We ran MACE-MPA-0 (machine-learned potential) on rhombohedral Ga3Al4P7 (R3m, #160) (R3m order with 43% unlike pairs) and found that its volume is 20.8 Å³ per atom.

When monoclinic Hf2ZrCN2 (C2/m, #12) (Immm order) is calculated with PET-OMAD-S (machine-learned potential), the energy relative to the C2 order is 1.818 meV/atom.

When an isolated sheet of stannous sulfide is calculated with DFT-r2SCAN (remark: doubtful: it relaxed to a cell whose proportions differ from the given one's by over 8%), the electron affinity is 3.09 eV.

When orthorhombic Hf2TiSe6 (Immm, #71) is calculated with DFT-r2SCAN, the density of states within about 0.2 eV of the Fermi level is 0.540 states/eV per atom, the spin polarisation near the Fermi level is 70.86 % and the largest spin moment on one atom is 0.599 μB.

When alpha-tin(II) oxide (P4/nmm, #129) (-1.6% biaxial strain in the (100) plane) is calculated with LDA (VWN), the density of states within about 0.2 eV of the Fermi level is 0.037 states/eV per atom.

We ran vdW-DF-C09 on Ga4AlP5 (R3m) (+2.25% shear strain between [11-20] and [1-100]) and found that its mean electron mass is 0.33 electron masses.

We ran EAM (force field) on TaMo (Cmmm) (+0.75% biaxial strain in the (100) plane) and found that its lowest optical phonon at the zone centre (negative if imaginary) is 117.3 cm⁻¹.

We ran PET-OMat-S (machine-learned potential) on AlSb (P63/mmc) (at 0.5 GPa) and found that its enthalpy relative to the wurtzite structure is 180.3 meV/atom.

We ran DFT (LDA) on InSbSeTe2 (R3m) (-0.75% uniaxial strain along [1-100]) and found that its volume is 28.3 Å³ per atom.

When K2TeCl3I3 (R3m) is calculated with DFT-PBEsol, the density is 3.423 g/cm³, the mean distance to the nearest neighbour is 2.891 Å, the lattice constant a is 7.939 Å, the lattice constant c is 18.47 Å and the mean distance from the K site to its 12 nearest neighbours is 3.897 Å.

When hexagonal Na3LiS4 (P-6m2, #187) (-3% uniaxial strain along [0001]) is calculated with DFT-r2SCAN, the calculated band gap is 1.64 eV.

When trigonal Hf4CNS2 (P-31m, #162) is calculated with DFT-PBE (remark: doubtful), the density of states within about 0.4 eV of the Fermi level is 0.325 states/eV per atom.

We ran DFT-PBE on MnSnSb (Fddd) and found that its lattice constant a is 5.376 Å, its lattice constant b is 9.603 Å and its lattice constant c is 19.17 Å.

When orthorhombic sodium tellurate(IV) (Pma2, #28) is calculated with DFT-PBEsol, the hole mass (harmonic mean over directions) is 1.822 m_e.

When monoclinic ZrSi2N4 (P2_1/m, #11) is calculated with DFT-PBE, the calculated smallest direct gap is 1.868 eV.

We ran PET-OMAD-S (machine-learned potential) on rhombohedral W2Si3C5 (R3m, #160) (+1% uniaxial strain along [0001]) and found that its energy relative to the unstrained cell is 1.440 meV/atom and its uniaxial stress, positive in tension is 4.077 GPa.

When rhombohedral YSc3B4O12 (R32, #155) is calculated with DFT-PBE, the hole mass (harmonic mean over directions) is 2.551 m_e.

We ran revPBE on orthorhombic VAlB4 (Pmmm, #47) (on the lattice of TaAlB4) and found that its density of states within about 0.2 eV of the Fermi level is 0.389 states/eV per atom.

We ran SevenNet-l3i5 (machine-learned potential) on MgInCH (P4/mmm) (remark: without LO-TO splitting) and found that its top optical phonon is 708 cm⁻¹.

When trigonal tantalum(IV) carbide (P3m1, #156) is calculated with DFT (LDA), the density of states within about 0.2 eV of the Fermi level is 0.483 states/eV per atom.

When orthorhombic PbSnSTe (Pmm2, #25) (+3% biaxial strain in the (001) plane) is calculated with DFT-r2SCAN, the energy relative to the unstrained cell is 13.24 meV/atom and the mean in-plane stress, positive in tension is 2.180 GPa.

When beta-beryllium monoxide is calculated with DFT-r2SCAN, the volume is 7.1 Å³ per atom. Experimentally, it has a volume of 6.97 Å³/atom (diffraction).

We ran MACE-MPA-0 (machine-learned potential) on monoclinic Sr2LaTaP4 (C2/m, #12) and found that its energy of formation is -1.03 eV per atom.

When SrAl2TiO6 (P4/mmm) is calculated with DFT (LDA), the mean electron mass is 0.87 electron masses.

We ran DFT-PBEsol on an isolated sheet of Re3S5Se (on the lattice of W3S5Se) and found that its density of states within about 0.2 eV of the Fermi level is 0.265 states/eV per atom.

We ran BLYP+D3 on orthorhombic Sn3GeO8 (Cmmm, #65) (remark: doubtful: it includes the strain energy of another functional's geometry) and found that its energy relative to the Immm order is -3.591 meV/atom.

When monoclinic Y6ScGaN8 (C2/m, #12) (+1% uniaxial strain along [001]) is calculated with GLLB-SC, the calculated smallest direct gap is 2.121 eV.

We ran DFT-PBE on an isolated sheet of Hf3S5Te (+6% biaxial strain in its plane) and found that its lowest optical phonon at the zone centre (negative if imaginary) is 51.00 cm⁻¹.

When orthorhombic TaHf2NbSi4 (Pmmm, #47) is calculated with SCAN, the density of states within about 0.2 eV of the Fermi level is 0.443 states/eV per atom.

When monoclinic In2Ga3AlAs6 (Cm, #8) (-1% uniaxial strain along [100]) is calculated with PET-OMat-S (machine-learned potential), the energy relative to the unstrained cell is 0.800 meV/atom and the uniaxial stress, positive in tension is -0.988 GPa.

We ran DFT-PBE on cubic Ni3Pt (Pm-3m, #221) (on the lattice of Ni3Fe) and found that its elastic constant C44 is 177.3 GPa and its largest spin moment on one atom is 0.658 μB.

We ran DFT-PBE on orthorhombic Cu5CoSn2 (Pmm2, #25) (at 2.5 GPa) and found that its lattice constant a is 4.293 Å, its lattice constant b is 5.354 Å, its lattice constant c is 4.843 Å, its density is 9.161 g/cm³, its mean distance to the nearest neighbour is 2.595 Å and its shortest distance from Cu to its first shell of neighbours is 2.565 Å.